Q: What does r2SCAN give for the (011) surface of La16YIr15O48 (space group P-1) (remark: may be polar)?
A: The specific surface energy is 1.53 J m⁻².

Q: What does r2SCAN give for KLaCuH5 (space group Ama2)?
A: The net spin moment is 0.00 μ_B/atom.

Task: estimate the r2SCAN+U result for Mg15V2O18 (space group C2).
Answer: volume 9.5 Å³ per atom

Q: What does r2SCAN+rVV10 give for a neutral missing Cd atom in ordered Cd1.5Zn3.5Cl8 (space group P-1, #2)?
A: The change in total cell magnetization due to one vacancy is 0.00 μB.

Task: estimate the r2SCAN result for Mg8TiHg5Zn2 (space group Pmm2, #25).
Answer: crystal density 7.31 g/cc, energy above the convex hull of competing phases 106 meV per atom, cohesive energy per atom 1.61 eV atom⁻¹ and electronic DOS g(EF) 0.33 per eV per atom

Task: estimate the HSE06 result for LaY35UMo5O72 (space group P1, #1).
Answer: calculated energy gap 3.22 eV

Q: What does r2SCAN+U+rVV10 give for Mn3H13P7O17 (space group P1, #1)?
A: The crystal density is 2.22 g/cc and the energy above the convex hull of competing phases is 33 meV per atom.

Task: estimate the r2SCAN result for NdMg5Ni (space group Cmcm, #63) (remark: 4f moments left out).
Answer: net spin moment 0.00 μ_B/atom

Q: What does r2SCAN give for TlCo2PtO6 (space group Cmcm, #63)?
A: The formation enthalpy is -1.00 eV atom⁻¹.

Q: What does r2SCAN give for a neutral Ga vacancy in La3Ga3Mo2O12 (space group Ia-3d)?
A: The change in total cell magnetization due to one vacancy is 1 μB.

Q: What does RPA, on RPBE's structures give for Y3Pt2Ge3(001) (space group Cmcm, #63)?
A: The hydrogen adsorption energy in the random phase approximation is -0.29 eV, the RPA adsorption energy of CO is -0.90 eV and the adsorption energy difference (H minus CO) in the random phase approximation is 0.62 eV.

Q: What does r2SCAN give for Rb2Bi2Si3O12 (space group P213, #198)?
A: The calculated Eg^dir is 1.84 eV.

Q: What does r2SCAN give for RbHf7Nb2N10 (space group P-6m2, #187)?
A: The incompressibility is 228 GPa.

Task: estimate the r2SCAN+rVV10 result for CuGaTeS(110) (space group Cc, #9).
Answer: specific surface energy 0.57 J m⁻²

Q: What does r2SCAN give for ordered Ba0.5Sr0.5TiO3(211) (space group Fm-3m, #225) (remark: may be polar)?
A: The specific surface energy is 2.35 J m⁻².

Task: estimate the r2SCAN result for SrO2 (space group I4/mmm, #139).
Answer: hole self-trapping energy 0.98 eV and position of the hole polaron level relative to the valence band edge 2.30 eV

Task: estimate the r2SCAN result for ZrSn2(111) (space group Fddd, #70).
Answer: specific surface energy 0.83 J m⁻²

Q: What does r2SCAN give for YF3 (space group P-3c1)?
A: The elongation of the equilibrium morphology is 1, the degree of flatness of the equilibrium particle shape is 1.05, the Wulff area ratio A_{hkl}/A_total for the dominant form is 46 %, the average surface energy γ_avg of the Wulff particle is 0.70 J m⁻², the 5 nm particle formation energy is -4.392 eV atom⁻¹ and the particle sphericity from the Wulff construction is 0.91.

Q: What does HSE06 give for Na2Mg5Al18O32F2 (space group R3m, #160)?
A: The calculated energy gap is 5.42 eV.

Q: What does r2SCAN give for Zr3Ni(001) (space group I-42m, #121)?
A: The E_vac − EF is 3.20 eV.

Q: What does r2SCAN+D4 give for ScCl3 (space group P63/mmc, #194)?
A: The formation enthalpy is -2.38 eV atom⁻¹.
Measurements on ScCl3 (R-3) find a formation enthalpy of -2.397 eV/atom (298 K).

Q: What does RPBE give for Sc2Nb5Ga3Al20(001) (space group Amm2, #38)?
A: The RPBE adsorption energy of H is -0.21 eV, the RPBE adsorption energy of N is -0.96 eV and the difference in energy of adsorption (H minus N) at the GGA-RPBE level is 0.75 eV.

Q: What does G0W0 from r2SCAN give for Pb3Zr2TiO12 (space group P2/c)?
A: The calculated Eg (G0W0) is 3.29 eV.

Task: estimate the r2SCAN+rVV10 result for KBaCrO3I (space group P4/nmm, #129).
Answer: crystal density 4.98 g/cc, energy above the convex hull of competing phases 302 meV per atom, cohesive energy per atom 4.56 eV atom⁻¹ and electronic DOS g(EF) 0.41 per eV per atom

Q: What does r2SCAN give for Ag4TeS5 (space group I4/m)?
A: The volume is 19.4 Å³ per atom.

Q: What does r2SCAN give for B6O3N4 (space group P-62m, #189)?
A: The incompressibility is 78 GPa.

Q: What does r2SCAN give for YCo14Ni6Al2B6 (space group R3m, #160)?
A: The crystal density is 7.85 g/cc, the energy above the convex hull of competing phases is 47 meV per atom, the cohesive energy per atom is 5.17 eV atom⁻¹ and the electronic DOS g(EF) is 0.58 per eV per atom.

Task: estimate the r2SCAN result for ScAlWO6 (space group P-31c, #163).
Answer: formation enthalpy -3.01 eV atom⁻¹

Task: estimate the r2SCAN result for Zr2CO (space group P4/mmm).
Answer: crystal density 6.99 g/cc, cohesive energy per atom 7.33 eV atom⁻¹ and electronic DOS g(EF) 0.358 per eV per atom

Task: estimate the r2SCAN result for monoclinic CaSi2O5.
Answer: formation enthalpy -3.12 eV atom⁻¹
Measurements on CaSi2O5 (P-1) find a formation enthalpy of -2483 kJ/mol (by high-temperature oxide melt calorimetry).

Task: estimate the RPBE result for Ba2As (space group P-3m1, #164) (compare: mixture).
Answer: volume V from the Hammer–Hansen–Nørskov functional (RPBE) 56.04 Å³ per atom and ΔEf (RPBE) -0.896 eV atom⁻¹
Experiment gives Ba2As (I4/mmm) a volume of 38.07 Å³/atom (diffraction).

Q: What does HSE06 give for Lu2YN3 (space group P-3m1, #164)?
A: The calculated Eg^dir is 1.57 eV and the calculated electronic band gap Eg with SOC included is 0.88 eV.